Calculations on KTiS2 in P-3m1 with WC yield a lowest optical phonon at the zone centre (negative if imaginary) of 116.6 cm⁻¹. With DFT (r2SCAN), we obtain for Ti$_{2}$TaWN$_{2}$ in #99 a formation energy of -0.6 eV/atom. In the lab, RuO2 (rutile, P42/mnm) at ambient pressure shows a band gap of 0 eV (metallic, no gap). With DFT (PBEsol), we obtain for RuO2 in P42/mnm (at 3 GPa) a theoretical band gap of 0.0 eV. When NiAl (Pm-3m) is measured, the shear modulus is 76 GPa, the Young's modulus is 188 GPa and the Poisson's ratio is 0.318 (ultrasonic pulse-echo). Calculations on CsCl-type NiAl with DFT (PBEsol) yield a density of states within about 0.2 eV of the Fermi level of 0.411 states/eV per atom, a mean Fermi velocity of 7.266 10⁵ m/s, a shear modulus (Hill average) of 79.14 GPa, a Young's modulus (Hill average) of 206.0 GPa, a Poisson's ratio (Hill average) of 0.301 and a longitudinal speed of sound in a polycrystal of 6.777 km/s. With WC, we obtain for cubic BaF2 in Fm-3m a hole mass (harmonic mean over directions) of 3.760 m_e. Measurements on Ta (Im-3m) find a volume of 18.06 Å³/atom (diffraction). Calculations on body-centered cubic Ta with DFT (PBEsol) yield a volume of 18 Å³/atom. With PET-OMAD-S (machine-learned potential), we obtain for B2 ScCd in Pm-3m a volume of 21 Å³/atom. Experimentally, unstrained ZnS (sphalerite, F-43m) has a band gap of 3.54 eV (298 K). With GW (G0W0@PBEsol), we obtain for zinc-blende ZnS in F-43m (-2.4% uniaxial strain along [111]) a theoretical band gap of 3.3 eV. With DFT (PBEsol), we obtain for NiCuAl in #107 (remark: without LO-TO splitting) a highest zone-center phonon of 314 cm-1. With DFT (r2SCAN), we obtain for PdCuSn$_{2}$ in #164 (remark: without LO-TO splitting) a highest zone-center phonon of 215 cm-1. As measured, unstrained CdSe (zincblende, F-43m) has a band gap of 1.67 eV. Calculations on zinc-blende CdSe (+1.6% biaxial strain in the (111) plane) with PBEsol+D3(BJ) yield a theoretical smallest direct gap of 0.341 eV. Calculations on AgCuSn in #216 (on the lattice of AgCuAl) with DFT (r2SCAN) yield a resistivity at 300 K of 4 μΩ cm. With DFT (PBEsol), we obtain for WMoN2 in P-6m2 a formation energy of -0.5 eV/atom. Experiment gives unstrained V (Im-3m) a volume of 13.85 Å³/atom (300 K, diffraction). Calculations on V in Im-3m (+0.5% uniaxial strain along [001]) with MEAM (force field) yield a volume of 14 Å³/atom. As measured, W (Im-3m) has a = 3.16 Å (bcc, 298 K) and a density of 19.3 g/cm³ (bulk). Calculations on W with DFT (PBEsol) yield a lattice constant a of 3.153 Å, a density of 19.48 g/cm³, a mean distance to the nearest neighbour of 2.731 Å and a mean distance from W to its 8 nearest neighbours of 2.731 Å. As measured, unstrained LaS (Fm-3m) has a volume of 24.24 Å³/atom (diffraction). With DFT (r2SCAN), we obtain for rock-salt LaS in #225 (-1.6% biaxial strain in the (001) plane) a volume of 25 Å³/atom. With SCAN, we obtain for ordered Mg$_{0.5}$Zn$_{0.5}$O in #115 (+1% biaxial strain in the (100) plane) an electron effective mass of 0.29 m_e. With DFT (LDA), we obtain for cubic BAs in F-43m a hole mass (harmonic mean over directions) of 0.239 m_e. Experiment gives In (I4/mmm) a C44 of 6.55 GPa (single crystal, 293 K). With DFT (PBEsol), we obtain for body-centered tetragonal In an elastic constant C44 of 12.32 GPa. With DFT (PBEsol), we obtain for NaPd in #227 (remark: doubtful) a resistivity at 300 K of 12 μΩ cm. Calculations on YRu$_{2}$P$_{2}$ in #139 (on the lattice of YRu2Ge2) with DFT (PBEsol) yield a mean distance to the nearest neighbour of 2.565 Å and a mean distance from the P site to its 5 nearest neighbours of 2.437 Å. Calculations on CSi$_{7}$ in #115 with PET-OMAD-S (machine-learned potential) yield an elastic constant C44 of 70.48 GPa, a Poisson's ratio (Hill average) of 0.263, a Vickers hardness (empirical estimate) of 8.927 GPa, a longitudinal speed of sound in a polycrystal of 8.554 km/s, a transverse speed of sound in a polycrystal of 4.851 km/s and an elastic Debye temperature of 621.7 K. With PET-OMat-S (machine-learned potential), we obtain for alpha-LiAlO$_{2}$ (-4.5% uniaxial strain along [0001], other dimensions held) a lowest optical phonon at the zone centre (negative if imaginary) of 297.8 cm⁻¹. As measured, KTaO3 (Pm-3m) at ambient pressure has a thermal conductivity of 13.4 W/(m K) (300 K, 3-omega). Calculations on KTaO3 in Pm-3m (at 5 GPa) with PET-OMat-S (machine-learned potential) yield a mean lattice thermal conductivity at 300 K of 16.56 W/(m K) and a mean lattice thermal conductivity at 300 K with a single isotope of each element of 16.67 W/(m K).